We ran r2SCAN+D3(BJ) on Cu at the Mo position in zirconium molybdate (ZrMo2O8) (space group #164) (25% Cu doping) and found that its lattice constant a is 5.927 Å, its lattice constant c is 5.315 Å, its mean distance from the doped site to its 4 nearest neighbours is 1.792 Å and its change in volume per atom is -5.913 %.

When a neutral Al-on-Hf antisite (site 2 of 5) in MgHf12Al3 (space group P4/mmm) (32-atom cell) is calculated with r2SCAN+D3(BJ), the density of states within about 0.4 eV of the Fermi level is 0.751 states/eV per atom.

When Ga6P5As (space group P31m) is calculated with PET-MAD-S 1.6+D3(BJ) (machine-learned potential), the shear modulus (Hill average) is 49.07 GPa, the Young's modulus (Hill average) is 122.1 GPa, the elastic constant C11 is 151.0 GPa, the elastic constant C12 is 51.69 GPa, the elastic constant C13 is 33.30 GPa and the elastic constant C33 is 177.8 GPa.

We ran r2SCAN+SOC on the Ba2CN2I2(010) surface (space group #12) (slab thickness = 7.1 Å) (remark: doubtful: it includes the strain energy of another functional's geometry) and found that its surface energy is 0.25 J/m².

When Sb at the Zn position (12-fold site) in Zr3Zn3N (space group #227) (1-in-12 replacement) is calculated with HISS, the density of states within about 0.4 eV of the Fermi level is 0.465 states/eV per atom.

When a neutral Cs antisite on the Rb site in Cs2RbInI4 (space group #10) (32-site supercell, all Δμ = 0 relative to the elemental phases) is calculated with HSE (remark: doubtful: it includes the strain energy of another functional's geometry), the formation energy is -0.04 eV.

When MoPtNi2 (space group #119) is calculated with SevenNet-0 (machine-learned potential) (remark: doubtful: it relaxed to a cell whose proportions differ from the given one's by over 8%), the bulk modulus is 212 GPa.

We ran GGA-PBEsol on HfZrAu10Ag4 (space group #65) and found that its density of states within about 0.4 eV of the Fermi level is 0.365 states/eV per atom and its energy of mixing from ZrAu5Ag2 and HfAu5Ag2 in the I4/mmm structure is 0.130 meV/atom.

We ran HSE on the (100) surface of potassium borohydride (KBH4) (space group #137) (slab thickness = 7.0 Å) and found that its surface energy is 0.22 J/m².

When the Ni3Ge(100) surface (space group #59) (slab thickness = 8.1 Å) is calculated with r²SCAN, the density of states within about 0.2 eV of the Fermi level is 0.956 states/eV per atom.

When Ag4Cu4PO5 (space group P2/c) (middle pair) is calculated with HSE (remark: doubtful: it includes the strain energy of another functional's geometry), the interaction energy of the pair (negative for attraction) is -4.240 eV.

We ran r²SCAN on the AgGa2Al3(010) surface (space group #12) (slab thickness = 4.3 Å) (remark: doubtful) and found that its density of states within about 0.2 eV of the Fermi level is 0.397 states/eV per atom.

We ran MVS on Bi at the Te position (site 2 of 3) in Cd4SeTe3 (space group #7) (1-in-12 replacement) (remark: doubtful) and found that its calculated widest gap near the Fermi level is 0.951 eV.

When a neutral Ti antisite on the In site in Ti6InBi (space group #38) (32-site supercell, all Δμ = 0 relative to the elemental phases) is calculated with BEEF-vdW (remark: doubtful: it includes the strain energy of another functional's geometry), the formation energy is 0.57 eV.

We ran HSE on HfPtS2Se2 (space group #164) and found that its calculated widest gap near the Fermi level is 0.954 eV and its calculated gap between filled and empty levels is 0.954 eV.

We ran SCAN+rVV10 on potassium chromium disulfide (KCrS2) (space group #164) and found that its net magnetic moment is 0.75 μB per atom.

We ran r²SCAN on the CaMg5Se6(010) surface (space group #12) (slab thickness = 11.7 Å) and found that its ionization potential is 5.32 eV.

We ran HSE on a (100) film of Au3CuIn (about 8 Å thick (on the ordered crystal's own axes), with Ag for the outermost In) and found that its calculated band gap is 0.00 eV.

We ran GAM on Sn at the Si position in copper metasilicate (CuSiO3) (space group #51) (25% Sn doping) (remark: not the ground state; doubtful) and found that its calculated widest gap near the Fermi level is 0.669 eV. In experiments on undoped CuSiO3 (dehydrated dioptase, R-3), the band gap is 3.52 eV (powder, 300 K, UV-VIS reflectance).

When the Pb4SnSSe4(11-20) surface (space group #160) (slab thickness = 8.5 Å) is calculated with revTPSS, the electron affinity is 3.36 eV.

When the Zr5Fe4Co(110) surface (space group #123) (slab thickness = 6.6 Å) is calculated with HSE, the calculated band gap is 0.00 eV.

When LaYO2Te (space group #107) is calculated with GGA-PBEsol, the hole mass (harmonic mean over directions) is 0.457 m_e, the shear modulus (Hill average) is 35.99 GPa, the Young's modulus (Hill average) is 93.80 GPa, the elastic constant C11 is 172.3 GPa and the elastic constant C12 is 43.56 GPa.

We ran GGA-PBEsol on the La2CoAg(010) surface (space group #11) (slab thickness = 11.1 Å) and found that its work function is 2.91 eV.

We ran LDA on a neutral vacant Hf site (site 1 of 3) in Hf2Se3 (space group #148) (30-atom simulation cell, Se-rich chemical potentials) (remark: doubtful: it includes the strain energy of another functional's geometry) and found that its formation energy is -2.54 eV.